Compound & Symmetry & Theory & Calculated bandgap [eV] & observed \\
\hline
Sc7BiP5 & #63 & r2SCAN meta-GGA & 0.00 & - \\
K2MgI4 & #11 & r2SCAN+rVV10 & 4.28 & - \\
C5H6MnN2O6 & #14 & r2SCAN+U+rVV10 & 2.86 & - \\
In5GaS7 & #11 & HSE06 hybrid DFT & 1.12 & - \\
Li6Hf2O7 & #15 & HSE06 hybrid DFT & 5.94 & - \\
K3Ag2FeF9 & #12 & HSE06 hybrid DFT & 0.60 & - \\
Na2Ba4Tc2O11 & #38 & r2SCAN meta-GGA & 0.16 & - \\
C22H20N2O18U2 & #2 & HSE06 hybrid DFT & 3.30 & - \\
Pd12In3Sb & P4/mmm & r2SCAN meta-GGA & 0.00 & - \\
V2CAs2 & #166 & HSE06 hybrid DFT & 0.00 & - \\
Tl2CdF8 & #12 & HSE06 hybrid DFT & 3.58 & - \\
Pd7Sn & #225 & r2SCAN meta-GGA & 0.00 & - \\
Ti6Mo5Ni & Cmmm & r2SCAN meta-GGA & 0.00 & - \\
Sr5Ga2Sn5 & C2/m & r2SCAN meta-GGA & 0.00 & - \\
Ca3In2Br8 & #12 & HSE06 hybrid DFT & 4.23 & - \\
InGaN2 & #26 & GW (G₀W₀@r2SCAN) & 1.65 & In0.5Ga0.5N (alloy, wurtzite, P63mc): band gap 1.75 eV (film, 295 K, optical absorption) \\
LaPd6Bi & #123 & HSE06 hybrid DFT & 0.00 & - \\
InAlF4 & #12 & HSE06 hybrid DFT & 2.80 & - \\
PaICl6 & #2 & HSE06 hybrid DFT & 2.82 & - \\
Pd2Te3 & Pmmn & HSE06 hybrid DFT & 0.55 & - \\
CsNaHgCl4 & #11 & r2SCAN+rVV10 & 3.28 & - \\
C14H19BF2O3 & #2 & HSE06 hybrid DFT & 4.47 & - \\
SrBrCl & #11 & HSE06 hybrid DFT & 6.27 & - \\
Cs3CuF6 & #12 & HSE06 hybrid DFT & 4.22 & - \\